Calculated properties

GGA-PBE predicts that Al$_2$Si$_2$Y (P-3m1) has a volume of 20.1 Å³/atom. Experimentally, it has a volume of 20.06 Å³/atom (diffraction).
PBE+U gives FeNa$_3$O$_4$Tl$_3$ (P6$_3$mc) a largest spin moment on one atom of 4.140 μB.